DFT results

Formula; Space group; Case; Theory; Remark; Resistivity at 300 K [μΩ cm]; experimental value
tetragonal AuCuCa2N; #123; -; DFT (r2SCAN); doubtful; 16.2; -
BaAuGa2Si; I4mm; -; DFT (PBEsol); -; 29.1; -
orthorhombic MoW2; #65; -; DFT (PBEsol); -; 5.8; -
Zr2In; P63/mmc; -; DFT (PBEsol); -; 57.7; -
hexagonal Ti3SiN2; #194; -; DFT (PBEsol); -; 45.2; -
tetragonal RuMoTaW; #99; -; DFT (PBEsol); -; 52.5; -
tetragonal Ru2YSrGe2; #99; using the SrCaRu2Ge2 cell parameters; DFT (PBEsol); -; 86.2; -
tetragonal Al5Ir; #140; -; DFT (r2SCAN); -; 56.5; -
tetragonal Mo2TaNb2; #139; -; DFT (r2SCAN); -; 8.4; -
rhombohedral AlMo3Nb3Ta; #146; -; DFT (PBEsol); -; 44.9; -
tetragonal PtRhMo; #107; -; DFT (PBEsol); -; 10.1; -
ZnScSe2; P4/mmm; -; DFT (r2SCAN); -; 26.0; -
trigonal Sn2LaGe2; #164; -; DFT (PBEsol); -; 52.8; -
cubic AlVNb6; #200; -; DFT (r2SCAN); -; 84.4; -
cubic PdV3N; #221; -; DFT (PBEsol); -; 30.4; -
orthorhombic RhIrMo2; #65; -; DFT (PBEsol); -; 6.6; -
TiTaC2; P-3m1; -; DFT (r2SCAN); -; 27.5; -
tetragonal AuPtZn2Ba; #107; -; DFT (PBEsol); -; 19.6; -
hexagonal Mo2BSn; #194; -; DFT (PBEsol); -; 31.9; -
CaY2SnN; P4/mmm; -; DFT (r2SCAN); -; 37.2; -
hexagonal AlAuCu6; #187; -; DFT (r2SCAN); -; 4.9; -
orthorhombic Pt2Nb; #71; -; DFT (PBEsol); -; 11.1; -
tetragonal SnNi3; #139; -; DFT (r2SCAN); -; 7.2; SnNi3 (P63/mmc): resistivity 6.5 μΩ cm (single crystal, 300 K, resistivity with current along c)
tetragonal Al3Rh2Ti; #123; -; DFT (r2SCAN); -; 18.2; -
delafossite CoPdO2; R-3m; -; DFT (PBEsol); -; 4.5; resistivity 3.05 μΩ cm (in the basal plane, 295 K, ion-beam-patterned bars)
orthorhombic CuNb3; #65; using the Nb3Pd cell parameters; DFT (r2SCAN); -; 25.2; -
tetragonal In5CuCa; #123; -; DFT (r2SCAN); -; 16.1; -
orthorhombic CuPdSc; #63; -; DFT (PBEsol); -; 17.9; -
hexagonal NiRu2; #189; -; DFT (PBEsol); -; 24.0; -
TiWC; P31m; -; DFT (PBEsol); -; 60.9; -
In2NAs; P3m1; -3% biaxial strain in the (10-10) plane; DFT (r2SCAN); doubtful; 51.1; -
hexagonal Al3Ga2ZnMg3; #189; -; DFT (PBEsol); -; 11.1; -